Computed values

tetragonal Cd2AsI (space group I-42d), temperature: 300; Boltzmann equation in PET-MAD, on a structure that the potential relaxed and DFT didn't; average lattice thermal conductivity at 300 K from the Boltzmann transport equation with a machine-learned potential: 0.54 W/m-K; maximum directional lattice thermal conductivity κ_lat at T = 300 K (BTE with MLIP force constants): 0.56 W/m-K; lattice thermal conductivity along the least conductive direction at 300 K (BTE, machine-learned potential): 0.53 W/m-K; κL,max/κL,min at 300 K (MLIP, BTE): 1.05; isotropic average of κl at 300 K in the absence of isotopic disorder (MLFF-based Boltzmann transport calculation): 0.54 W/m-K; average fractional linewidth Γ/ω at T = 300 K from the phonon BTE with an ML potential: 8.00 %
tetragonal Cu2AlBS4 (space group I-4), temperature: 300; Boltzmann equation in PET-MAD, on a structure that the potential relaxed and DFT didn't; average lattice thermal conductivity at 300 K from the Boltzmann transport equation with a machine-learned potential: 6.06 W/m-K; maximum directional lattice thermal conductivity κ_lat at T = 300 K (BTE with MLIP force constants): 6.62 W/m-K; lattice thermal conductivity along the least conductive direction at 300 K (BTE, machine-learned potential): 5.78 W/m-K; κL,max/κL,min at 300 K (MLIP, BTE): 1.15; isotropic average of κl at 300 K in the absence of isotopic disorder (MLFF-based Boltzmann transport calculation): 6.11 W/m-K; average fractional linewidth Γ/ω at T = 300 K from the phonon BTE with an ML potential: 2.40 %
kappa-alumina, temperature: 300; Boltzmann equation in PET-MAD, on a structure that the potential relaxed and DFT didn't; average lattice thermal conductivity at 300 K from the Boltzmann transport equation with a machine-learned potential: 9.58 W/m-K; maximum directional lattice thermal conductivity κ_lat at T = 300 K (BTE with MLIP force constants): 11.60 W/m-K; lattice thermal conductivity along the least conductive direction at 300 K (BTE, machine-learned potential): 8.44 W/m-K; κL,max/κL,min at 300 K (MLIP, BTE): 1.37; isotropic average of κl at 300 K in the absence of isotopic disorder (MLFF-based Boltzmann transport calculation): 9.58 W/m-K; average fractional linewidth Γ/ω at T = 300 K from the phonon BTE with an ML potential: 1.04 % [measured: Al2O3 (phase not stated): thermal conductivity 36 W/(m K) (alumina)]
cubic Ca3Al2Si3O12 (space group Ia-3d), temperature: 300; Boltzmann equation in PET-MAD, on a structure that the potential relaxed and DFT didn't; average lattice thermal conductivity at 300 K from the Boltzmann transport equation with a machine-learned potential: 10.05 W/m-K; maximum directional lattice thermal conductivity κ_lat at T = 300 K (BTE with MLIP force constants): 10.05 W/m-K; lattice thermal conductivity along the least conductive direction at 300 K (BTE, machine-learned potential): 10.05 W/m-K; κL,max/κL,min at 300 K (MLIP, BTE): 1.00; isotropic average of κl at 300 K in the absence of isotopic disorder (MLFF-based Boltzmann transport calculation): 10.12 W/m-K; average fractional linewidth Γ/ω at T = 300 K from the phonon BTE with an ML potential: 0.97 % [measured: thermal conductivity 5.644 W/(m K) (grossular)]
Zn2SiS4 (space group I-42m), temperature: 300; Boltzmann equation in PET-MAD, on a structure that the potential relaxed and DFT didn't; average lattice thermal conductivity at 300 K from the Boltzmann transport equation with a machine-learned potential: 12.65 W/m-K; maximum directional lattice thermal conductivity κ_lat at T = 300 K (BTE with MLIP force constants): 15.54 W/m-K; lattice thermal conductivity along the least conductive direction at 300 K (BTE, machine-learned potential): 11.21 W/m-K; κL,max/κL,min at 300 K (MLIP, BTE): 1.39; isotropic average of κl at 300 K in the absence of isotopic disorder (MLFF-based Boltzmann transport calculation): 13.18 W/m-K; average fractional linewidth Γ/ω at T = 300 K from the phonon BTE with an ML potential: 1.55 %
tetragonal AgGaS2 (silver gallium sulfide) (space group I-42d), temperature: 300; Boltzmann equation in PET-MAD, on a structure that the potential relaxed and DFT didn't; average lattice thermal conductivity at 300 K from the Boltzmann transport equation with a machine-learned potential: 0.89 W/m-K; maximum directional lattice thermal conductivity κ_lat at T = 300 K (BTE with MLIP force constants): 0.90 W/m-K; lattice thermal conductivity along the least conductive direction at 300 K (BTE, machine-learned potential): 0.87 W/m-K; κL,max/κL,min at 300 K (MLIP, BTE): 1.04; isotropic average of κl at 300 K in the absence of isotopic disorder (MLFF-based Boltzmann transport calculation): 0.90 W/m-K; average fractional linewidth Γ/ω at T = 300 K from the phonon BTE with an ML potential: 4.07 % [measured: thermal conductivity 0.015 W/(cm K) (chalcopyrite)]
tetragonal CaMg3GeN4 (space group I4_1/a), temperature: 300; Boltzmann equation in PET-MAD, on a structure that the potential relaxed and DFT didn't; average lattice thermal conductivity at 300 K from the Boltzmann transport equation with a machine-learned potential: 4.14 W/m-K; maximum directional lattice thermal conductivity κ_lat at T = 300 K (BTE with MLIP force constants): 4.30 W/m-K; lattice thermal conductivity along the least conductive direction at 300 K (BTE, machine-learned potential): 3.82 W/m-K; κL,max/κL,min at 300 K (MLIP, BTE): 1.13; isotropic average of κl at 300 K in the absence of isotopic disorder (MLFF-based Boltzmann transport calculation): 4.18 W/m-K; average fractional linewidth Γ/ω at T = 300 K from the phonon BTE with an ML potential: 1.63 %
Ca2Hf7O16 (space group R-3), temperature: 300; Boltzmann equation in PET-MAD, on a structure that the potential relaxed and DFT didn't; average lattice thermal conductivity at 300 K from the Boltzmann transport equation with a machine-learned potential: 5.52 W/m-K; maximum directional lattice thermal conductivity κ_lat at T = 300 K (BTE with MLIP force constants): 5.70 W/m-K; lattice thermal conductivity along the least conductive direction at 300 K (BTE, machine-learned potential): 5.18 W/m-K; κL,max/κL,min at 300 K (MLIP, BTE): 1.10; isotropic average of κl at 300 K in the absence of isotopic disorder (MLFF-based Boltzmann transport calculation): 5.53 W/m-K; average fractional linewidth Γ/ω at T = 300 K from the phonon BTE with an ML potential: 2.34 %
Sn5Te6 (space group R-3m), temperature: 300; Boltzmann equation in PET-MAD, on a structure that the potential relaxed and DFT didn't (remark: without scattering by electrons; metallic, and in good metals electrons carry most of the heat; the lattice part leaves out scattering by electrons, so may be too high); average lattice thermal conductivity at 300 K from the Boltzmann transport equation with a machine-learned potential: 1.50 W/m-K; isotropic average of κl at 300 K in the absence of isotopic disorder (MLFF-based Boltzmann transport calculation): 1.52 W/m-K
tetragonal CdIn2Te4 (cadmium indium telluride) (space group I-4), temperature: 300; Boltzmann equation in PET-MAD, on a structure that the potential relaxed and DFT didn't; average lattice thermal conductivity at 300 K from the Boltzmann transport equation with a machine-learned potential: 2.86 W/m-K; maximum directional lattice thermal conductivity κ_lat at T = 300 K (BTE with MLIP force constants): 3.26 W/m-K; lattice thermal conductivity along the least conductive direction at 300 K (BTE, machine-learned potential): 2.66 W/m-K; κL,max/κL,min at 300 K (MLIP, BTE): 1.23; isotropic average of κl at 300 K in the absence of isotopic disorder (MLFF-based Boltzmann transport calculation): 2.90 W/m-K; average fractional linewidth Γ/ω at T = 300 K from the phonon BTE with an ML potential: 1.11 % [measured: thermal conductivity 1.2 W/(m K) (300 K)]
cubic InP (indium phosphide) (space group F-43m), temperature: 300, grain: 20; Boltzmann equation in PET-MAD, on a structure that the potential relaxed and DFT didn't; average lattice thermal conductivity at 300 K from the Boltzmann transport equation with a machine-learned potential: 68.08 W/m-K; maximum directional lattice thermal conductivity κ_lat at T = 300 K (BTE with MLIP force constants): 68.08 W/m-K; lattice thermal conductivity along the least conductive direction at 300 K (BTE, machine-learned potential): 68.08 W/m-K; κL,max/κL,min at 300 K (MLIP, BTE): 1.00; isotropic average of κl at 300 K in the absence of isotopic disorder (MLFF-based Boltzmann transport calculation): 68.66 W/m-K; average fractional linewidth Γ/ω at T = 300 K from the phonon BTE with an ML potential: 0.28 % [measured: thermal conductivity 70 W/(m K) (zincblende, 300 K)]
orthorhombic MgSiN2 (magnesium silicon nitride) (space group Pna2_1), temperature: 300; Boltzmann equation in PET-MAD, on a structure that the potential relaxed and DFT didn't; average lattice thermal conductivity at 300 K from the Boltzmann transport equation with a machine-learned potential: 48.56 W/m-K; maximum directional lattice thermal conductivity κ_lat at T = 300 K (BTE with MLIP force constants): 49.91 W/m-K; lattice thermal conductivity along the least conductive direction at 300 K (BTE, machine-learned potential): 46.32 W/m-K; κL,max/κL,min at 300 K (MLIP, BTE): 1.08; isotropic average of κl at 300 K in the absence of isotopic disorder (MLFF-based Boltzmann transport calculation): 50.62 W/m-K; average fractional linewidth Γ/ω at T = 300 K from the phonon BTE with an ML potential: 0.47 %
orthorhombic Mg3ZnS4 (space group Pmn2_1), temperature: 300; Boltzmann equation in PET-MAD, on a structure that the potential relaxed and DFT didn't; average lattice thermal conductivity at 300 K from the Boltzmann transport equation with a machine-learned potential: 15.30 W/m-K; maximum directional lattice thermal conductivity κ_lat at T = 300 K (BTE with MLIP force constants): 16.12 W/m-K; lattice thermal conductivity along the least conductive direction at 300 K (BTE, machine-learned potential): 13.83 W/m-K; κL,max/κL,min at 300 K (MLIP, BTE): 1.17; isotropic average of κl at 300 K in the absence of isotopic disorder (MLFF-based Boltzmann transport calculation): 16.06 W/m-K; average fractional linewidth Γ/ω at T = 300 K from the phonon BTE with an ML potential: 0.73 %
tetragonal Li3CuO3 (space group P4_2/mnm), temperature: 300; Boltzmann equation in PET-OMat, on a structure that the potential relaxed and DFT didn't; average lattice thermal conductivity at 300 K from the Boltzmann transport equation with a machine-learned potential: 4.95 W/m-K; maximum directional lattice thermal conductivity κ_lat at T = 300 K (BTE with MLIP force constants): 5.29 W/m-K; lattice thermal conductivity along the least conductive direction at 300 K (BTE, machine-learned potential): 4.27 W/m-K; κL,max/κL,min at 300 K (MLIP, BTE): 1.24; isotropic average of κl at 300 K in the absence of isotopic disorder (MLFF-based Boltzmann transport calculation): 4.98 W/m-K; average fractional linewidth Γ/ω at T = 300 K from the phonon BTE with an ML potential: 5.31 %
tetragonal AgGaSe2 (silver gallium selenide) (space group I-42d), temperature: 300; Boltzmann equation in PET-MAD, on a structure that the potential relaxed and DFT didn't; average lattice thermal conductivity at 300 K from the Boltzmann transport equation with a machine-learned potential: 0.944 W/m-K; maximum directional lattice thermal conductivity κ_lat at T = 300 K (BTE with MLIP force constants): 0.99 W/m-K; lattice thermal conductivity along the least conductive direction at 300 K (BTE, machine-learned potential): 0.85 W/m-K; κL,max/κL,min at 300 K (MLIP, BTE): 1.16; isotropic average of κl at 300 K in the absence of isotopic disorder (MLFF-based Boltzmann transport calculation): 0.95 W/m-K; average fractional linewidth Γ/ω at T = 300 K from the phonon BTE with an ML potential: 4.40 % [measured: thermal conductivity 1 W/(m K) (295 K)]
tetragonal Ag2BeSiTe4 (space group I-4), temperature: 300; Boltzmann equation in PET-OMAD, on a structure that the potential relaxed and DFT didn't; average lattice thermal conductivity at 300 K from the Boltzmann transport equation with a machine-learned potential: 1.78 W/m-K; maximum directional lattice thermal conductivity κ_lat at T = 300 K (BTE with MLIP force constants): 1.85 W/m-K; lattice thermal conductivity along the least conductive direction at 300 K (BTE, machine-learned potential): 1.66 W/m-K; κL,max/κL,min at 300 K (MLIP, BTE): 1.11; isotropic average of κl at 300 K in the absence of isotopic disorder (MLFF-based Boltzmann transport calculation): 1.80 W/m-K; average fractional linewidth Γ/ω at T = 300 K from the phonon BTE with an ML potential: 2.54 %
Cu2BeGeTe4 (space group I-4), temperature: 300; Boltzmann equation in PET-MAD, on a structure that the potential relaxed and DFT didn't; average lattice thermal conductivity at 300 K from the Boltzmann transport equation with a machine-learned potential: 13.02 W/m-K; maximum directional lattice thermal conductivity κ_lat at T = 300 K (BTE with MLIP force constants): 13.22 W/m-K; lattice thermal conductivity along the least conductive direction at 300 K (BTE, machine-learned potential): 12.64 W/m-K; κL,max/κL,min at 300 K (MLIP, BTE): 1.05; isotropic average of κl at 300 K in the absence of isotopic disorder (MLFF-based Boltzmann transport calculation): 13.44 W/m-K; average fractional linewidth Γ/ω at T = 300 K from the phonon BTE with an ML potential: 1.23 %
trigonal Ca2VO3 (space group P-3m1), temperature: 300; Boltzmann equation in PET-OMat, on a structure that the potential relaxed and DFT didn't (remark: without scattering by spins); average lattice thermal conductivity at 300 K from the Boltzmann transport equation with a machine-learned potential: 22.65 W/m-K; maximum directional lattice thermal conductivity κ_lat at T = 300 K (BTE with MLIP force constants): 23.07 W/m-K; lattice thermal conductivity along the least conductive direction at 300 K (BTE, machine-learned potential): 21.80 W/m-K; κL,max/κL,min at 300 K (MLIP, BTE): 1.06; isotropic average of κl at 300 K in the absence of isotopic disorder (MLFF-based Boltzmann transport calculation): 23.44 W/m-K; 300 K lattice thermal conductivity (LTC) along a from the Peierls–Boltzmann equation using a machine-learned potential: 23.07 W/m-K
Sc2GeTe4 (space group C2/m), temperature: 300; Boltzmann equation in PET-MAD, on a structure that the potential relaxed and DFT didn't; average lattice thermal conductivity at 300 K from the Boltzmann transport equation with a machine-learned potential: 1.06 W/m-K; maximum directional lattice thermal conductivity κ_lat at T = 300 K (BTE with MLIP force constants): 1.26 W/m-K; lattice thermal conductivity along the least conductive direction at 300 K (BTE, machine-learned potential): 0.90 W/m-K; κL,max/κL,min at 300 K (MLIP, BTE): 1.40; isotropic average of κl at 300 K in the absence of isotopic disorder (MLFF-based Boltzmann transport calculation): 1.07 W/m-K; average fractional linewidth Γ/ω at T = 300 K from the phonon BTE with an ML potential: 4.24 %
Ca3CdO4 (space group Pmmn), temperature: 300; Boltzmann equation in PET-MAD, on a structure that the potential relaxed and DFT didn't; average lattice thermal conductivity at 300 K from the Boltzmann transport equation with a machine-learned potential: 15.69 W/m-K; maximum directional lattice thermal conductivity κ_lat at T = 300 K (BTE with MLIP force constants): 26.55 W/m-K; lattice thermal conductivity along the least conductive direction at 300 K (BTE, machine-learned potential): 9.70 W/m-K; κL,max/κL,min at 300 K (MLIP, BTE): 2.74; isotropic average of κl at 300 K in the absence of isotopic disorder (MLFF-based Boltzmann transport calculation): 15.92 W/m-K; average fractional linewidth Γ/ω at T = 300 K from the phonon BTE with an ML potential: 1.94 %
tetragonal GeS2 (germanium disulfide) (space group I-42d), temperature: 300; Boltzmann equation in PET-OMAD, on a structure that the potential relaxed and DFT didn't; average lattice thermal conductivity at 300 K from the Boltzmann transport equation with a machine-learned potential: 4.10 W/m-K; maximum directional lattice thermal conductivity κ_lat at T = 300 K (BTE with MLIP force constants): 5.07 W/m-K; lattice thermal conductivity along the least conductive direction at 300 K (BTE, machine-learned potential): 3.62 W/m-K; κL,max/κL,min at 300 K (MLIP, BTE): 1.40; isotropic average of κl at 300 K in the absence of isotopic disorder (MLFF-based Boltzmann transport calculation): 4.20 W/m-K; average fractional linewidth Γ/ω at T = 300 K from the phonon BTE with an ML potential: 0.95 %
monoclinic Zn2V2O7 (zinc pyrovanadate) (space group C2/c), temperature: 300; Boltzmann equation in PET-OMat, on a structure that the potential relaxed and DFT didn't; average lattice thermal conductivity at 300 K from the Boltzmann transport equation with a machine-learned potential: 2.62 W/m-K; maximum directional lattice thermal conductivity κ_lat at T = 300 K (BTE with MLIP force constants): 2.91 W/m-K; lattice thermal conductivity along the least conductive direction at 300 K (BTE, machine-learned potential): 2.38 W/m-K; κL,max/κL,min at 300 K (MLIP, BTE): 1.23; isotropic average of κl at 300 K in the absence of isotopic disorder (MLFF-based Boltzmann transport calculation): 2.63 W/m-K; average fractional linewidth Γ/ω at T = 300 K from the phonon BTE with an ML potential: 3.64 %
tetragonal CuGaTe2 (copper gallium telluride) (space group I-42d), temperature: 300; Boltzmann equation in PET-MAD, on a structure that the potential relaxed and DFT didn't; average lattice thermal conductivity at 300 K from the Boltzmann transport equation with a machine-learned potential: 12.16 W/m-K; maximum directional lattice thermal conductivity κ_lat at T = 300 K (BTE with MLIP force constants): 12.17 W/m-K; lattice thermal conductivity along the least conductive direction at 300 K (BTE, machine-learned potential): 12.14 W/m-K; κL,max/κL,min at 300 K (MLIP, BTE): 1.00; isotropic average of κl at 300 K in the absence of isotopic disorder (MLFF-based Boltzmann transport calculation): 12.42 W/m-K; average fractional linewidth Γ/ω at T = 300 K from the phonon BTE with an ML potential: 0.96 % [measured: thermal conductivity 0.064 W/(cm K) (chalcopyrite)]
orthorhombic Zn2SiO4 (zinc silicate) (space group Pnma), temperature: 300; Boltzmann equation in PET-MAD, on a structure that the potential relaxed and DFT didn't; average lattice thermal conductivity at 300 K from the Boltzmann transport equation with a machine-learned potential: 2.42 W/m-K; maximum directional lattice thermal conductivity κ_lat at T = 300 K (BTE with MLIP force constants): 3.14 W/m-K; lattice thermal conductivity along the least conductive direction at 300 K (BTE, machine-learned potential): 1.39 W/m-K; κL,max/κL,min at 300 K (MLIP, BTE): 2.27; isotropic average of κl at 300 K in the absence of isotopic disorder (MLFF-based Boltzmann transport calculation): 2.45 W/m-K; average fractional linewidth Γ/ω at T = 300 K from the phonon BTE with an ML potential: 4.43 %
tetragonal Sr4SbAsO (space group I4mm), temperature: 300; Boltzmann equation in PET-MAD, on a structure that the potential relaxed and DFT didn't; average lattice thermal conductivity at 300 K from the Boltzmann transport equation with a machine-learned potential: 1.82 W/m-K; maximum directional lattice thermal conductivity κ_lat at T = 300 K (BTE with MLIP force constants): 2.10 W/m-K; lattice thermal conductivity along the least conductive direction at 300 K (BTE, machine-learned potential): 1.27 W/m-K; κL,max/κL,min at 300 K (MLIP, BTE): 1.65; isotropic average of κl at 300 K in the absence of isotopic disorder (MLFF-based Boltzmann transport calculation): 1.83 W/m-K; average fractional linewidth Γ/ω at T = 300 K from the phonon BTE with an ML potential: 3.30 %
Ge2Te3 (space group P-31m), temperature: 300; Boltzmann equation in PET-MAD, on a structure that the potential relaxed and DFT didn't (remark: without scattering by electrons); average lattice thermal conductivity at 300 K from the Boltzmann transport equation with a machine-learned potential: 2.17 W/m-K; maximum directional lattice thermal conductivity κ_lat at T = 300 K (BTE with MLIP force constants): 2.86 W/m-K; lattice thermal conductivity along the least conductive direction at 300 K (BTE, machine-learned potential): 0.80 W/m-K; κL,max/κL,min at 300 K (MLIP, BTE): 3.59; isotropic average of κl at 300 K in the absence of isotopic disorder (MLFF-based Boltzmann transport calculation): 2.19 W/m-K; 300 K lattice thermal conductivity (LTC) along a from the Peierls–Boltzmann equation using a machine-learned potential: 2.86 W/m-K
orthorhombic ZnSnN2 (space group Pna21), temperature: 300; Boltzmann equation in PET-MAD, on a structure that the potential relaxed and DFT didn't; average lattice thermal conductivity at 300 K from the Boltzmann transport equation with a machine-learned potential: 48.05 W/m-K; maximum directional lattice thermal conductivity κ_lat at T = 300 K (BTE with MLIP force constants): 51.43 W/m-K; lattice thermal conductivity along the least conductive direction at 300 K (BTE, machine-learned potential): 44.05 W/m-K; κL,max/κL,min at 300 K (MLIP, BTE): 1.17; isotropic average of κl at 300 K in the absence of isotopic disorder (MLFF-based Boltzmann transport calculation): 55.48 W/m-K; average fractional linewidth Γ/ω at T = 300 K from the phonon BTE with an ML potential: 0.45 %
ZnS (space group F-43m), temperature: 300; Boltzmann equation in PET-MAD, on a structure that the potential relaxed and DFT didn't; average lattice thermal conductivity at 300 K from the Boltzmann transport equation with a machine-learned potential: 44.97 W/m-K; maximum directional lattice thermal conductivity κ_lat at T = 300 K (BTE with MLIP force constants): 44.97 W/m-K; lattice thermal conductivity along the least conductive direction at 300 K (BTE, machine-learned potential): 44.97 W/m-K; κL,max/κL,min at 300 K (MLIP, BTE): 1.00; isotropic average of κl at 300 K in the absence of isotopic disorder (MLFF-based Boltzmann transport calculation): 51.68 W/m-K; average fractional linewidth Γ/ω at T = 300 K from the phonon BTE with an ML potential: 1.83 % [measured: thermal conductivity 27 W/(m K) (cubic, single crystal, undoped)]
TbSCl (space group P21/c), temperature: 300; Boltzmann equation in PET-OMat, on a structure that the potential relaxed and DFT didn't; average lattice thermal conductivity at 300 K from the Boltzmann transport equation with a machine-learned potential: 2.06 W/m-K; maximum directional lattice thermal conductivity κ_lat at T = 300 K (BTE with MLIP force constants): 2.73 W/m-K; lattice thermal conductivity along the least conductive direction at 300 K (BTE, machine-learned potential): 1.49 W/m-K; κL,max/κL,min at 300 K (MLIP, BTE): 1.84; isotropic average of κl at 300 K in the absence of isotopic disorder (MLFF-based Boltzmann transport calculation): 2.08 W/m-K; average fractional linewidth Γ/ω at T = 300 K from the phonon BTE with an ML potential: 2.80 %
MgZn2BeO4 (space group I-42m), temperature: 300; Boltzmann equation in PET-MAD, on a structure that the potential relaxed and DFT didn't; average lattice thermal conductivity at 300 K from the Boltzmann transport equation with a machine-learned potential: 27.80 W/m-K; maximum directional lattice thermal conductivity κ_lat at T = 300 K (BTE with MLIP force constants): 29.99 W/m-K; lattice thermal conductivity along the least conductive direction at 300 K (BTE, machine-learned potential): 23.42 W/m-K; κL,max/κL,min at 300 K (MLIP, BTE): 1.28; isotropic average of κl at 300 K in the absence of isotopic disorder (MLFF-based Boltzmann transport calculation): 30.18 W/m-K; average fractional linewidth Γ/ω at T = 300 K from the phonon BTE with an ML potential: 0.70 %
zircon gadolinium vanadate, temperature: 300; Boltzmann equation in PET-OMat, on a structure that the potential relaxed and DFT didn't (remark: without scattering by spins); average lattice thermal conductivity at 300 K from the Boltzmann transport equation with a machine-learned potential: 6.27 W/m-K; maximum directional lattice thermal conductivity κ_lat at T = 300 K (BTE with MLIP force constants): 8.22 W/m-K; lattice thermal conductivity along the least conductive direction at 300 K (BTE, machine-learned potential): 5.30 W/m-K; κL,max/κL,min at 300 K (MLIP, BTE): 1.55; isotropic average of κl at 300 K in the absence of isotopic disorder (MLFF-based Boltzmann transport calculation): 6.30 W/m-K; 300 K lattice thermal conductivity (LTC) along a from the Peierls–Boltzmann equation using a machine-learned potential: 5.30 W/m-K [measured: thermal conductivity 9.63 W/(m K) (zircon, single crystal, along a, 300 K, 1.3 at% Nd), thermal conductivity 8.5 W/(m K) (in the basal plane, 295 K, quasi-one-dimensional flash method)]
MgSiP2 (space group I-42d), temperature: 300; Boltzmann equation in PET-MAD, on a structure that the potential relaxed and DFT didn't; average lattice thermal conductivity at 300 K from the Boltzmann transport equation with a machine-learned potential: 29.56 W/m-K; maximum directional lattice thermal conductivity κ_lat at T = 300 K (BTE with MLIP force constants): 30.05 W/m-K; lattice thermal conductivity along the least conductive direction at 300 K (BTE, machine-learned potential): 28.57 W/m-K; κL,max/κL,min at 300 K (MLIP, BTE): 1.05; isotropic average of κl at 300 K in the absence of isotopic disorder (MLFF-based Boltzmann transport calculation): 30.28 W/m-K; average fractional linewidth Γ/ω at T = 300 K from the phonon BTE with an ML potential: 0.54 %